Simulation summary

compound  space group  case  theory  remark  result  experimental value
CsRbYTlCl6  F-43m  -  DFT (PBEsol)  -  direction-averaged hole mass m<sub>h</sub> (harmonic mean) 0.586 m0  -
tetragonal Na<sub>2</sub>Ba<sub>2</sub>H<sub>3</sub>F<sub>3</sub>  P-4m2, No. 115  -  PBEsol+D3(BJ)  -  mean atomic volume 14.3 Å3/atom  -
monoclinic MgCdZn<sub>2</sub>S<sub>4</sub>  Pm, No. 6  (001)-plane biaxial strain: -1.5%  DFT (PBE)  -  mean atomic volume 21.9 Å3/atom  -
Ge3Hf3N8  P-6  +2% biaxial strain in the (0001) plane, other dimensions held  DFT (PBEsol)  -  average nearest-neighbor distance 1.926 Å; minimum first-shell coordination distance d<sub>min</sub> of Hf 2.022 Å; maximum distance from Hf to its first-shell neighbors 2.099 Å  -
RuHfSn<sub>2</sub>O<sub>6</sub>  Fm-3m, No. 225  -  SevenNet-l3i5 (machine-learned potential)  without LO-TO splitting  highest Γ-point phonon frequency 845 1/cm  -
WTe<sub>2</sub>  -  two-dimensional crystal, in-plane ε<sub>xx</sub> = ε<sub>yy</sub> = +1.6%  DFT (PBE)  -  softest optical mode frequency at q = 0 (negative if unstable) 117.8 1/cm  -
tetragonal Sr<sub>2</sub>Pb<sub>2</sub>ZrSnTi<sub>2</sub>O<sub>12</sub>  I4mm, No. 107  (110)-plane biaxial strain: -1%  CHGNet 0.3.0 (machine-learned potential)  -  energy difference ΔE with respect to the unstrained lattice 1.814 meV per atom; average of the two in-plane principal stresses (tension taken as positive) -2.188 GPa  -
GaAl2Sb2As  P3m1  -  DFT (PBE)  -  mean atomic volume 27.8 Å3/atom  -
Au  -  external pressure of 8 GPa  MACE-MPA-0 (machine-learned potential)  -  mean atomic volume 17.2 Å3/atom  Au (Fm-3m) at ambient pressure: volume = 16.96 Å³/atom (diffraction)
monoclinic Ti<sub>4</sub>CN<sub>3</sub>  C2/m, No. 12  (001)-plane biaxial strain: +1.2%  GFN1-xTB (tight binding)  -  energy difference ΔE with respect to the unstrained lattice 3.759 meV per atom; average of the two in-plane principal stresses (tension taken as positive) 4.681 GPa  -
rhombohedral Ti<sub>3</sub>NbCo<sub>8</sub>  R3m, No. 160  -  DFT (PBEsol)  -  near-Fermi-level density of states (DOS, window half-width ≈ 0.4 eV) 1.411 states/eV per atom  -
orthorhombic SnO  Pmn2<sub>1</sub>, No. 31  (010)-plane biaxial strain: -2.4%  rVV10  -  maximum distance from O to its first-shell neighbors 2.183 Å; strain perpendicular to the (010) plane 1.196 %  -
alarsite (AlAsO<sub>4</sub>)  -  -  HSE06@PBE  -  theoretical energy gap 5.69 eV  -
orthorhombic ordered Si<sub>0.5</sub>Sn<sub>0.5</sub>  Imm2, No. 44  -2% strain applied along the [100] axis  DFT (PBEsol)  -  energy difference ΔE with respect to the unstrained lattice 3.394 meV per atom; uniaxial stress (tension positive) -2.023 GPa  -
antiperovskite Sc<sub>3</sub>AlC  Pm-3m, No. 221  -  revPBE  -  E<sub>f</sub> -0.65 eV/atom  -
gamma-GaSe  R3m, No. 160  (0001)-plane biaxial strain: +0.8%  PBE+D3(BJ)  -  energy difference ΔE with respect to the unstrained lattice 0.910 meV per atom; average of the two in-plane principal stresses (tension taken as positive) 0.858 GPa  -
monoclinic LiMoP<sub>2</sub>O<sub>8</sub>  P2<sub>1</sub>/c, No. 14  -4.5% strain applied along the [100] axis  DFT (PBE)  -  length of lattice vector a 4.844 Å; b-axis lattice constant 8.552 Å; c lattice constant 8.057 Å; density ρ 3.334 g/cm³; average nearest-neighbor distance 1.589 Å; minimum first-shell coordination distance d<sub>min</sub> of O 1.480 Å  -
NaSi2N3  Cmc21  -2.4% uniaxial strain along [010], other dimensions held  HSE06 hybrid DFT  -  theoretical energy gap 5.95 eV  -
monoclinic ordered PtSi<sub>0.25</sub>Ge<sub>0.75</sub>  Pm, No. 6  (001)-plane biaxial strain: +3%  PET-MAD-S 1.6 (machine-learned potential)  -  mean atomic volume 16.6 Å3/atom  -
In2AlSb2As  P3m1  -  revTPSS  doubtful: it includes the strain energy of another functional's geometry  E<sub>f</sub> -0.08 eV/atom  -
cubic PtSn  Pm-3m, No. 221  -  DFT (PBEsol)  -  bulk modulus 143 GPa  -
tetragonal WSi2  I4/mmm  -3.6% uniaxial strain along [001]  PET-MAD-S 1.6 (machine-learned potential)  -  mean atomic volume 13.0 Å3/atom  unstrained WSi2 (I4/mmm): volume = 13.48 Å³/atom (diffraction)
monoclinic W<sub>3</sub>Ge<sub>2</sub>Si<sub>4</sub>  Cm, No. 8  -  r2SCAN meta-GGA  -  near-Fermi-level density of states (DOS, window half-width ≈ 0.2 eV) 0.088 states/eV per atom  -
CuAl3  R-3m  -  revPBE  doubtful  mean Fermi speed 9.103 10⁵ m/s  -
trigonal Cd<sub>2</sub>ZnSe<sub>3</sub>  P3m1, No. 156  -  DFT (PBE)  -  Hill shear modulus 17.29 GPa; E<sub>VRH</sub> 46.28 GPa; single-crystal elastic constant C11 73.17 GPa; single-crystal elastic constant C12 34.73 GPa; single-crystal elastic constant C13 32.34 GPa  -
monoclinic HfZrCuP  P2<sub>1</sub>/m, No. 11  -  PW91  -  E<sub>f</sub> -0.81 eV/atom  -
trigonal NbMo<sub>2</sub>S<sub>3</sub>Se<sub>3</sub>  P3m1, No. 156  (0001)-plane biaxial strain: +2.25%, cell clamped out of plane  DFT-LDA  -  near-Fermi-level density of states (DOS, window half-width ≈ 0.2 eV) 0.309 states/eV per atom  -
TiN  Fm-3m  on the lattice of ZrN  r2SCAN meta-GGA  without LO-TO splitting  highest Γ-point phonon frequency 254 1/cm  -
monoclinic Sc<sub>3</sub>InGa<sub>2</sub>N<sub>6</sub>  C2/m, No. 12  C2/m chemical order, 40% hetero-pairs  WC  doubtful: it includes the strain energy of another functional's geometry  energy relative to the ordered C2 structure -11.81 meV per atom  -
HfGeO4  P-4m2  -  GW (G0W0 from PBE)  -  theoretical energy gap 2.11 eV  -
tetragonal RuFe<sub>2</sub>Pt  P4/mmm, No. 123  -  AM05  doubtful: it includes the strain energy of another functional's geometry  E<sub>f</sub> 0.00 eV/atom  -
tetragonal FeCo<sub>3</sub>  P4/mmm, No. 123  (001)-plane biaxial strain: +2%, cell clamped out of plane  rev-vdW-DF2  -  near-Fermi-level density of states (DOS, window half-width ≈ 0.2 eV) 1.110 states/eV per atom; mean Fermi speed 3.132 10⁵ m/s; spin polarisation in the vicinity of the Fermi level -64.83 %; maximum spin magnetic moment on a single atom 2.485 Bohr magnetons  -